First-principles data

| Crystal | Space group | Case | Method | Result | expt. |
|---|---|---|---|---|---|
| Pb2ZnSe2Te | I4/mmm | - | GGA-PBEsol | lowest zone-center optical phonon frequency (negative if imaginary) -63.58 cm^-1 | - |
| L12 ScAl3 | - | - | GGA-PBEsol | volume per atom 16.9 Å³ per atom | - |
| CaC2-type BaO2 | - | - | DFT-LDA | CBM effective mass 0.54 m0 | - |
| Cu | Fm-3m | at 1.5 GPa | GGA-PBE | computed electronic band gap 0.00 eV | Cu (Fm-3m) at ambient pressure: band gap 0 eV (a metal, no gap) |
| TiMo2 | I4/mmm | at the lattice parameters of WMo2 | GGA-PBEsol | DOS within ~0.2 eV of EF 0.797 states/eV per atom; mean Fermi speed 4.872 10⁵ m/s; directionally averaged bare plasma frequency 6.378 eV; intraband plasma energy for polarisation parallel to the basal plane 7.063 eV; ωp ∥ c 4.717 eV; ρ × λ (directional average) 7.284 10⁻¹⁶ Ω m² | - |
| K4HI3 | Pm-3m | - | PET-OMAD-S (machine-learned potential) | G_Hill 6.78 GPa; E_Hill 17.33 GPa; highest zone-center phonon frequency of the computed cell 212.7 cm^-1; Poisson's ratio (Voigt–Reuss–Hill average) 0.279; isotropic aggregate VP 2.821 km s⁻¹; polycrystalline shear wave velocity 1.562 km s⁻¹ | - |
| AlBP2 | R3m | -0.5% biaxial strain in the (11-20) plane | GGA-PBE | total energy per atom referenced to zero strain 0.634 meV per atom; half-trace of the in-plane stress tensor (compression negative) -1.270 GPa | - |
| B1 SiC | - | - | r²SCAN | mass density 4.071 g/cm³; nearest-neighbor distance averaged over all atoms 2.015 Å; lattice parameter a 4.029 Å; shortest distance between silicon and a neighbouring atom 2.015 Å | SiC (6H, P63mc): density 3210 kg/m³, or 3.21 g/cm³ (300 K) |
| MnP-type NiSi | Pnma | - | GGA-PBE | DOS within ~0.2 eV of EF 0.259 states/eV per atom | - |
| α-BeO | - | -1.5% equibiaxial strain in (0001), other strain components zero | GGA-PBEsol | nearest-neighbor distance averaged over all atoms 1.626 Å; shortest O–neighbor distance in the first coordination shell 1.626 Å; d_max from O to its first coordination shell 1.645 Å | - |
| B2 TiRu | Pm-3m | - | GGA-PBEsol | K0 234 GPa | - |
| B2 HfRu | Pm-3m | - | SevenNet-0 (machine-learned potential) | K0 202 GPa | - |
| ZrHfCN | P4/mmm | at the lattice parameters of TiHfCN | AM05 | computed electronic band gap 0.00 eV | - |
| NaTaN2 | R-3m | -2.4% (11-20) biaxial strain | rev-vdW-DF2 | CBM effective mass 0.59 m0 | - |
| BaCu2Se2 | I4/mmm | -1.5% biaxial strain in the (001) plane, other dimensions held | GGA-PBE | CBM effective mass 0.18 m0 | - |
| beta-cristobalite SiO2 | I-42d | +2% [001] uniaxial strain, lateral dimensions fixed | WC | CBM effective mass 0.56 m0 | SiO2 (amorphous): electron mass 0.5 m_e (film, tunnelling effective mass, thermally grown thin oxide, Fowler-Nordheim tunnelling) |